First-principles data

1. orthorhombic Mg3ZnS4 in Cmmm: HSEsol calculated smallest valence-to-conduction band gap at the same k-point 2.431 eV
2. monoclinic Y2In2Se5S in Cm: rVV10 effective mass of electrons 0.16 m₀
3. Sc3RhZn2 in P4/mmm: vdW-DF3-opt1 volume 17.3 Å³/atom
4. orthorhombic Sr2CuRuFe2Si4 in C222: MACE-MPA-0 (machine-learned potential) lowest ω_opt(Γ) (< 0 if imaginary) 92.90 cm⁻¹
5. rhombohedral CaSnTe2 in R-3m: r²SCAN volume 33.0 Å³/atom
6. Sr2Sb2O5 in C2/m: r²SCAN volume 18.0 Å³/atom
7. monoclinic Cs2PbZn2Te4 in C2/m: MACE-MPA-0+D3(BJ) (machine-learned potential) ΔH_f -0.66 eV/atom
8. monoclinic CsRbCdZn2O4 in Cm: GGA-PBEsol (remark: doubtful: the cell and its end members may not have kept one structure) formation energy referenced to the C2/m phases of Rb2CdZn2O4 and Cs2CdZn2O4 3.531 meV atom⁻¹
9. tetragonal Zn4Sb2IBr in I-4: GGA-PBEsol effective mass of electrons 0.09 m₀
10. orthorhombic BaCaAg2Sn2 in Imm2: MACE-MPA-0 (machine-learned potential) B_0 36 GPa
11. CuZnHgBS4 in I-4: MACE-MPA-0 (machine-learned potential) (remark: without LO-TO splitting) ω_max(Γ) 549 cm⁻¹
12. rhombohedral KMg2BO3Cl2 in R32: MS-B86bl m_h* (harmonic average over directions) 4.011 m₀
13. rhombohedral Mg2CdHg4S7 in R3m: GGA-PBEsol (remark: without LO-TO splitting) ω_max(Γ) 371 cm⁻¹
14. Cd4S3Se in I4/mmm, +1% uniaxial strain along [100]: r2SCAN-L E_strain 0.441 meV atom⁻¹, σ (uniaxial, tension positive) 0.965 GPa
15. NiAs-type PtSn in P6_3/mmc, (11-20) plane strained biaxially by -0.8%: r²SCAN out-of-plane strain normal to (11-20) 0.957 %
16. tetragonal CuHg2BS4 in I-4: PET-OMat-S (machine-learned potential) lowest ω_opt(Γ) (< 0 if imaginary) 37.37 cm⁻¹
17. L11 PtPd in R-3m: optB88-vdW (remark: without LO-TO splitting) ω_max(Γ) 207 cm⁻¹
18. tetragonal VNi6Bi in P4/mmm, (001) plane strained biaxially by -1%: HSE density of states within about 0.2 eV of the Fermi energy 0.507 states/eV per atom, E_strain 1.760 meV atom⁻¹, mean in-plane stress σ_∥ (positive = tensile) -2.471 GPa
19. tetragonal MgPtCu2 in P4/mmm: GGA-PBEsol density of states within about 0.4 eV of the Fermi energy 0.218 states/eV per atom, highest zone-center phonon frequency of the computed cell 326.4 cm⁻¹
20. β-KrF2 in P42/mnm, at 0.5 GPa: DD-PBE0 calculated smallest valence-to-conduction band gap at the same k-point 7.402 eV
21. tetragonal LiSr2AsO in P4/mmm: SevenNet-l3i5+D3(BJ) (machine-learned potential) ΔH_f -1.74 eV/atom
22. LaIrZn in P-6m2: GGA-PBEsol calculated bandgap 0.00 eV
23. orthorhombic Cd4MgTe5 in Imm2: HSE calculated bandgap 1.83 eV
24. 1T-PtSe2 in P-3m1, +1.5% shear strain between [11-20] and [0001]: optB88-vdW density of states within about 0.2 eV of the Fermi energy 0.193 states/eV per atom, average band velocity magnitude at E_F 3.502 10⁵ m/s, E_strain 0.337 meV atom⁻¹, τ 0.318 GPa
25. NaAlSe2 in C2: r2SCANh calculated bandgap 3.81 eV
26. Au2SbSn in Pm: HSEsol density of states within about 0.2 eV of the Fermi energy 0.368 states/eV per atom, average band velocity magnitude at E_F 11.24 10⁵ m/s
27. tetragonal AuCl (aurous chloride) in I4_1/amd: GGA-PBEsol effective mass of electrons 0.17 m₀
28. hexagonal vanadium disilicide: r2SCAN+rVV10 density of states within about 0.2 eV of the Fermi energy 0.545 states/eV per atom
29. ZrMoS4 in Pm, +3% biaxial strain in the (001) plane: GFN1-xTB (tight binding) (remark: doubtful: it relaxed to a cell whose proportions differ from the given one's by over 8%) lowest ω_opt(Γ) (< 0 if imaginary) 95.49 cm⁻¹
30. tetragonal CaZnAl in P4/nmm: PET-OMAD-S (machine-learned potential) (remark: without LO-TO splitting) ω_max(Γ) 268 cm⁻¹
31. trigonal Hf2C in P-3m1, keeping the Ta2C lattice: r²SCAN (remark: without LO-TO splitting) ω_max(Γ) 642 cm⁻¹
32. alpha-divanadium pentoxide, +1% (001) biaxial strain, out-of-plane dimension fixed: HSE calculated smallest valence-to-conduction band gap at the same k-point 3.725 eV; vs measured: unstrained V2O5 (Pmmn): smallest direct gap = 2.3 eV (powder, diffuse reflectance)